First-principles data

r2SCAN+rVV10 predicts that Ag1 Ni7 (space group P4/mmm, No. 123) has a density of states within about 0.2 eV of the Fermi level of 1.136 states/eV per atom, a spin polarisation near the Fermi level of -72.67 % and a largest spin moment on one atom of 0.796 μB.
DFT-HSE06 gives Al1 Cu1 Ru2 (space group Pmmm, No. 47) (on the lattice of Pt2CuAl) a calculated band gap of 0.0 eV.
Measurements on HfSiO4 (zircon-type tetragonal, I41/amd) find a = 6.572, c = 5.963 Å (earlier structure determination). Measurements on unstrained HfSiO4 (tetragonal, I41/amd) find a density of 7 g/cm³ (298 K). DFT-r2SCAN predicts that hafnon (HfSiO4) (-1% biaxial strain in the (100) plane) has a lattice constant c of 5.912 Å, a density of 7.052 g/cm³, a mean distance to the nearest neighbour of 1.695 Å, a shortest distance from Si to its first shell of neighbours of 1.615 Å, a longest distance from Si to its first shell of neighbours of 1.616 Å and a strain normal to the (100) plane of 0.508 %.
DFT-r2SCAN gives Co1 Si1 Ti1 (space group P-62m, No. 189) (+1.2% uniaxial strain along [11-20]) a mean transverse strain of -0.319 %.
r2SCAN+SOC gives Cs1 In1 Se2 (space group C2/c, No. 15) a volume of 38 Å³ per atom.
PET-OMat-S (machine-learned potential) predicts that C1 N5 Ta6 (space group R32, No. 155) has a volume of 11 Å³ per atom.
DFT-HSE06 gives C3 Nb1 Si2 (space group Imm2, No. 44) an elastic Debye temperature of 672.3 K.
DFT-PBEsol gives Zr4TiCu (space group P4/mmm) an elastic constant C33 of 130.7 GPa, an elastic constant C44 of 52.90 GPa, a Drude plasma energy (mean over directions) of 3.751 eV, a Drude plasma energy (in the basal plane) of 3.993 eV, a Drude plasma energy (along c) of 3.211 eV and a resistivity times mean free path, ρλ (mean over directions) of 10.85 10⁻¹⁶ Ω m².
PET-MAD-S 1.6+D3(BJ) (machine-learned potential) gives Mo1 N2 Zn1 (space group P63/mmc, No. 194) a volume of 10 Å³ per atom.
Measurements on Ga1 N1 (F-43m) at ambient pressure find a highest zone-centre phonon of 552 cm⁻¹. DFT-r2SCAN predicts that Ga1 N1 (space group R3m, No. 160) (at 2.5 GPa) (remark: without LO-TO splitting) has a top optical phonon of 734 cm⁻¹.
HSE06+D3(BJ) gives Pt1 S3 Se1 Ti1 (space group P3m1, No. 156) (+0.8% biaxial strain in the (0001) plane) a calculated smallest direct gap of 0.662 eV.
AM05 predicts that Ba1 N4 Sn2 Sr1 (space group I-4, No. 82) (+1% uniaxial strain along [110]) (remark: doubtful) has a mean electronic relative permittivity of 6.632 and a long-wavelength refractive index (mean over directions) of 2.575.
Experiment gives Mg1 O2 Zn1 (alloy, P63mc) a band gap of 4.5 eV (film). DFT-r2SCAN gives Mg1 O2 Zn1 (space group Cmmm, No. 65) (+0.5% biaxial strain in the (001) plane) a calculated smallest direct gap of 2.612 eV.
r2SCAN+SOC predicts that Al1 Ir1 Mo6 (space group Pm-3, No. 200) (remark: doubtful) has a density of states within about 0.2 eV of the Fermi level of 1.001 states/eV per atom.
DFT-r2SCAN predicts that Cd5 Hg2 S6 Se1 (space group Imm2, No. 44) (+2% uniaxial strain along [100]) has a lowest optical phonon at the zone centre (negative if imaginary) of 18.80 cm⁻¹.
DFT-PBEsol predicts that Be2 Cd2 Se1 Te3 (space group P3m1, No. 156) has a lowest optical phonon at the zone centre (negative if imaginary) of 28.59 cm⁻¹.
PET-OMat-S (machine-learned potential) predicts that Ge1 Pt2 Si1 Ti2 (space group R3m, No. 160) has a volume of 17 Å³ per atom.
rVV10 predicts that Nb2 S2 Se4 Sn1 (space group P3m1, No. 156) has a bulk modulus of 42 GPa.
DFT-PBEsol gives Be2 Bi3 Sb1 Si2 (space group C2, No. 5) a bulk modulus of 54 GPa.
DFT-PBEsol predicts that Ag3 Al1 Ga2 O6 (space group C2/m, No. 12) has a mean distance from the Ag site to its 6 nearest neighbours of 2.555 Å.
HISS gives As1 Cu3 K1 P1 Rb2 (space group R3m, No. 160) a longitudinal speed of sound in a polycrystal of 2.944 km/s, a transverse speed of sound in a polycrystal of 1.387 km/s and an elastic Debye temperature of 155.8 K.
PET-MAD-S 1.6+D3(BJ) (machine-learned potential) predicts that SrCd2F6 (space group P-31m) has a volume of 16 Å³ per atom.
EAM (force field) gives Co1 Ti1 W2 (space group Imm2, No. 44) a lowest optical phonon at the zone centre (negative if imaginary) of 98.01 cm⁻¹.
DFT-PBEsol gives L21 CrCo2In a volume of 13 Å³ per atom.